Simulation summary

LDA run on IrIn2Sn2 (space group P4/nbm), 2 + 2 superlattice finished: DOS within ~0.4 eV of E_F = 0.466 states/eV per atom
CAM-B3LYP run on SiSe2 (space group I-42d) finished: volume per atom = 27 Å^3/atom; vs experiment: SiSe2 (Ibam): volume 28.28 Å³/atom (diffraction)
SevenNet-0 (machine-learned potential) run on TaCo2 (space group Fd-3m) finished: ΔH_f = -0.2 eV per atom
r²SCAN run on CuPd2Hf (space group P4/mmm) finished: ρ_calc = 12.29 g cm⁻³, average nearest-neighbour interatomic distance = 2.777 Å, a-axis lattice constant = 3.988 Å, unit cell dimension c = 3.866 Å, average distance d_avg from Pd to the 12 nearest atoms = 2.791 Å
PBEsol run on ZnMg3Se2S2 (space group Pm), 2 + 2 superlattice finished: ΔH_f = -1.2 eV per atom
r²SCAN run on In2Pd2ScLa (space group P-3m1) finished: volume per atom = 22 Å^3/atom
HSE06 run on In4AuSb (space group R-3m) finished: calculated energy band gap = 0.0 eV
LAK run on VAg2 (space group C2/m) finished: DOS within ~0.4 eV of E_F = 0.566 states/eV per atom